{"compound": "KAc2CuO5", "space_group": "P4/mbm", "method": "r²SCAN", "quadrupole coupling size (Cu) [MHz]": 45.3, "highest NQR line (Cu) [MHz]": 22.8, "field gradient Vzz (Ac) [×10²¹ V/m²]": 27.3, "field gradient's asymmetry (Ac)": 0.33}
{"compound": "Ni3Sn-type La3Al", "space_group": "P63/mmc", "method": "r²SCAN", "nearest neighbours (La–La) [Å]": 3.28, "nearest neighbours (La–Al) [Å]": 3.31}
{"compound": "Ca5AlTi3NbSi5O25", "space_group": "P-1", "method": "r2SCAN + SOC", "r2SCAN gap with the coupling [eV]": 3.44}
{"compound": "BiTeCl", "space_group": "P63mc", "method": "r2SCAN+rVV10", "electron effective mass [m_e]": 0.23, "expt.": "BiTeCl (P63mc): electron mass = 0.191 m_e (doped, in the basal plane, Shubnikov-de Haas oscillations)"}
{"compound": "YInGaSn", "space_group": "Pmmm", "method": "r²SCAN", "calculated band gap with spin-orbit coupling [eV]": 0.00}
{"compound": "Nd2Fe15Co2", "space_group": "R-3m", "method": "r²SCAN", "volume [Å³/atom]": 14.1}
{"compound": "Na2SnGeSe4", "space_group": "Pmn21", "method": "r2SCAN+rVV10", "mean Bader basin volume (Na) [Å³]": 10.1, "mean Bader basin volume (Sn) [Å³]": 30.6, "mean Bader basin volume (Ge) [Å³]": 15.9, "mean Bader basin volume (Se) [Å³]": 39.7}
{"compound": "K3YU2S6", "space_group": "C2/m", "method": "r2SCAN+rVV10", "calculated whole band gap of the insulating spin [eV]": 3.12}
{"compound": "C12H16N6O20Zn", "space_group": "P-1", "method": "r2SCAN+rVV10", "mean Bader basin volume (Zn) [Å³]": 8.8, "mean Bader basin volume (C) [Å³]": 8.7, "mean Bader basin volume (O) [Å³]": 15.6, "mean Bader basin volume (N) [Å³]": 6.9, "mean Bader basin volume (H) [Å³]": 2.7}
{"compound": "Ra3P2S8", "space_group": "P-3m1", "method": "r2SCAN+rVV10", "distance to the next valence band [eV]": 0.15}
{"compound": "Au2SiTe3", "space_group": "Cc", "method": "r2SCAN+rVV10", "gap slope with pressure [meV/GPa]": -49.8, "calculated gap slope with log volume [eV]": 1.46, "calculated least direct gap slope with log volume [eV]": 1.42, "hydrostatic bulk modulus [GPa]": 29.4}
{"compound": "FrGdCdSe3", "space_group": "Cmcm", "method": "r2SCAN+rVV10", "distance to the next valence band of its spin [eV]": 0.00}
{"compound": "CaCoSi2", "space_group": "P21/m", "method": "r²SCAN", "interband ε2 (3 eV)": 11, "interband ε2 (5 eV)": 7.7}
{"compound": "TiVIr2", "space_group": "Cmcm", "method": "r²SCAN", "volume [Å³/atom]": 14.3}
{"compound": "MgZr2Ta", "space_group": "Pmmm", "method": "r²SCAN", "field gradient Vzz (Mg) [×10²¹ V/m²]": 0.46, "field gradient's asymmetry (Mg)": 0.77, "quadrupole coupling size (Mg) [MHz]": 2.19, "highest NQR line (Mg) [MHz]": 0.602, "field gradient Vzz (Zr) [×10²¹ V/m²]": 2.47, "field gradient's asymmetry (Zr)": 0.44}
{"compound": "MoPd6In", "space_group": "P4/mmm", "method": "r²SCAN", "resistivity times mean free path along worst axis [×10⁻¹⁶ Ω m²]": 48.4}
{"compound": "Cs3K2CeF9", "space_group": "P-3m1", "method": "r²SCAN", "energy above hull [meV/atom]": 39, "cohesive energy [eV/atom]": 4.35, "density [g/cm³]": 3.80}
{"compound": "Rb4Ba2SnSb4", "space_group": "Cc", "method": "r2SCAN+rVV10", "electrons per atom (filled shells, Sn 5p)": 2.6, "electrons per atom (filled shells, Sb 5s)": 1.7, "band centre from the valence band top (filled shells, Sb 5s) [eV]": -8.02, "electrons per atom (filled shells, Sb 5p)": 4.5, "band centre from the valence band top (filled shells, Sb 5p) [eV]": -1.03}
{"compound": "Sr2GaTiS5", "space_group": "Cmc21", "method": "r²SCAN", "elastic constant (C44) [GPa]": 25.8, "elastic constant (C55) [GPa]": 42.2, "elastic constant (C66) [GPa]": 35.5}
{"compound": "TaVMoRu", "space_group": "P4mm", "method": "r²SCAN", "electrons per atom (filled shells, Ru 4d)": 7.3, "band centre from the Fermi level (filled shells, Ru 4d) [eV]": -3.26}
{"compound": "K2AuTlO", "space_group": "P21/m", "method": "r2SCAN+rVV10", "mean Bader basin volume (K) [Å³]": 22.3, "mean Bader basin volume (Au) [Å³]": 46.1, "mean Bader basin volume (Tl) [Å³]": 27.3, "mean Bader basin volume (O) [Å³]": 19.8}
{"compound": "MoP", "space_group": "I41md", "method": "r²SCAN", "bulk modulus [GPa]": 231, "expt.": "MoP (WC-type hexagonal, P-6m2): bulk modulus = 213 GPa (powder, 300 K, high-pressure synchrotron XRD)"}
{"compound": "ScCo2RhC", "space_group": "P4/mmm", "method": "r²SCAN", "states at the Fermi level per eV per atom of its element (Sc 3d)": 0.024, "states at the Fermi level per eV per atom of its element (Co 3d)": 0.31, "states at the Fermi level per eV per atom of its element (Rh 4d)": 0.16, "states at the Fermi level per eV per atom of its element (C 2p)": 0.042}
{"compound": "C16H24Mn3N22O10", "space_group": "P-1", "method": "r2SCAN+rVV10", "electron density of states mass [m_e]": 7.4, "effective density of conduction states at 300 K [per cm³]": 5e+20, "distance to the next conduction band of its spin [eV]": 0.00, "hole mass [m_e]": 46, "hole density of states mass [m_e]": 8.8, "effective density of valence states at 300 K [per cm³]": 6.5e+20}
{"compound": "InUCl4", "space_group": "C2/c", "method": "HSE", "sizes of the largest moments within atomic spheres (U) [μB]": 2.71}
{"compound": "AgPt2F11", "space_group": "I4/mcm", "method": "r²SCAN", "log moment slope with log volume": 0.11, "hydrostatic bulk modulus [GPa]": 34.6}
{"compound": "YMg9Au3", "space_group": "C2/m", "method": "r²SCAN", "interband ε2 (0.5 eV)": 124, "interband ε2 (0.75 eV)": 62, "interband ε2 (1 eV)": 36, "interband ε2 (1.25 eV)": 23, "interband ε2 (1.5 eV)": 20, "interband ε2 (2 eV)": 18}
{"compound": "NiPdSi2", "space_group": "P21/m", "method": "r²SCAN", "unscreened plasma energy of free electrons [eV]": 5.20, "least unscreened plasma energy over polarisations [eV]": 4.84, "lowest plasmon [eV]": 19.90, "sunlight absorbed by an opaque piece [%]": 46, "daylight through a 10 nm film [%]": 25, "width of hyperbolic range [eV]": 0.00}
{"compound": "Ba6Sn2NS", "space_group": "Fm-3m", "method": "r2SCAN+rVV10", "plasma frequency [eV]": 1.83, "rms Fermi velocity [×10⁵ m/s]": 2.38, "resistivity times mean free path [×10⁻¹⁶ Ω m²]": 40.6, "spin polarisation of current [%]": -8}
{"compound": "Ca3Ga2As4", "space_group": "Pnnm", "method": "r²SCAN", "elastic constant (C44) [GPa]": 49.6, "elastic constant (C55) [GPa]": 38.3, "elastic constant (C66) [GPa]": 28.4}
{"compound": "VMn", "space_group": "Pm-3m", "method": "r²SCAN", "remark": "metallic, and in good metals electrons carry most of the heat", "bulk over shear modulus": 1.08, "longitudinal sound speed [km/s]": 5.47, "transverse sound speed [km/s]": 3.52, "mean sound speed [km/s]": 3.86, "Debye temperature [K]": 487, "minimum lattice thermal conductivity [W/(m K)]": 1.2}
{"compound": "HfZr2TiCu2", "space_group": "P4mm", "method": "r²SCAN", "volume [Å³/atom]": 18.0}